Calculated properties

rhombohedral Ta8CrCo15 [R-3m] was studied in r2SCAN meta-GGA (remark: doubtful), where its largest spin moment on one atom equals 1.438 μB. ZnVF5 [C2/c] was studied in r2SCAN+D3(BJ)-ATM, where its largest spin moment on one atom equals 1.631 μB. A (0001)-oriented surface of A-type holmia (film 11.5 angstroms in thickness) was studied in HSE06 hybrid DFT (remark: not the ground state), where its largest spin moment on one atom equals 3.947 μB. rhombohedral AgCuF6 [R-3] was studied in SCAN+rVV10 (remark: doubtful: the run may have ended in a false, metastable or unconverged electronic or spin state), where its largest spin moment on one atom equals 0.000 μB. Within vdW-DF2, trigonal NaFeO6I [P312] is found to have a largest spin moment on one atom of 1.624 μB. Experiment gives Ca2FeReO6 (P21/c) an ordered moment of 4 μB (for Fe, give or take 0.2, in one of two coexisting monoclinic phases, at 2 K, by neutron diffraction, on a powder). Within HSE06 hybrid DFT, double perovskite Ca2FeReO6 (remark: doubtful) is found to have a largest spin moment on one atom of 4.106 μB. Experimentally, FeAsO4 (P21/c) has an ordered moment of 4.01 μB (for Fe, 4.2 K, time-of-flight neutron powder diffraction). monoclinic FeAsO4 [P21/c] was studied in DFT (PBEsol) (remark: not the ground state), where its largest spin moment on one atom equals 3.788 μB. A (100)-oriented surface of perovskite gadolinium orthochromite (film 11.0 angstroms in thickness) was studied in DFT (PBEsol) (remark: not the ground state), where its largest spin moment on one atom equals 6.889 μB.